Computed values

crystal	symmetry	case	method	result	measured
Zr2Rh4AlSb	R-3m	-	r²SCAN	unit-cell parameter a 4.485 Å; unit cell dimension c 22.76 Å; density 9.331 g/cm^3; average distance from each atom to its closest neighbor 2.648 Å; d_min(Sb–first shell) 2.880 Å; longest Sb–X distance (X = first-shell neighbor) 3.234 Å	-
Y2Sc3N5	R-3m	-	GGA-PBEsol	unit-cell parameter a 3.275 Å; unit cell dimension c 40.09 Å; density 5.120 g/cm^3; average distance from each atom to its closest neighbor 2.298 Å; d_min(N–first shell) 2.277 Å; longest N–X distance (X = first-shell neighbor) 2.372 Å	-
SrScCu10	#191	-3% uniaxial strain along [0001]	GGA-PBE	unit-cell parameter a 5.134 Å; unit cell dimension c 7.956 Å; density 7.024 g/cm^3; average distance from each atom to its closest neighbor 2.547 Å; d_min(Sr–first shell) 2.964 Å; longest Sr–X distance (X = first-shell neighbor) 3.269 Å	-
beta-cristobalite silica	#227	-	GGA-PBEsol	unit-cell parameter a 7.430 Å; density 1.946 g/cm^3; average distance from each atom to its closest neighbor 1.609 Å	a = 7.16 Å (beta cristobalite), density = 2.2 g/cm³ (β-cristobalite)
tetragonal strontium stannate	-	+0.75% uniaxial strain along [001]	GGA-PBEsol	unit-cell parameter a 5.657 Å; unit cell dimension c 8.316 Å; density 6.347 g/cm^3; average distance from each atom to its closest neighbor 2.165 Å; d_min(O–first shell) 2.054 Å; longest O–X distance (X = first-shell neighbor) 2.079 Å	unstrained SrSnO3 (perovskite, Pnma): density = 6.434 g/cm³ (from unit-cell volume)
Cu3In2AlO6	C2/m	-	GGA-PBE	unit-cell parameter a 5.541 Å; lattice parameter b 9.617 Å; unit cell dimension c 6.075 Å; density 5.857 g/cm^3; average distance from each atom to its closest neighbor 1.926 Å; cell angle beta (conventional cell) 107.9 degrees	-
ordered Ge0.5Si0.5O2	#20	-	GGA-PBE	unit-cell parameter a 7.179 Å; lattice parameter b 7.186 Å; unit cell dimension c 7.119 Å; density 2.979 g/cm^3; average distance from each atom to its closest neighbor 1.655 Å	-
ThAu2	P6/mmm	at 4.5 GPa	r²SCAN	unit-cell parameter a 4.745 Å; unit cell dimension c 3.369 Å; density 15.82 g/cm^3; average distance from each atom to its closest neighbor 2.898 Å; d_min(Au–first shell) 2.739 Å; longest Au–X distance (X = first-shell neighbor) 2.739 Å	ThAu2 (P6/mmm) at ambient pressure: a = 4.74, c = 3.402 Å (diffraction)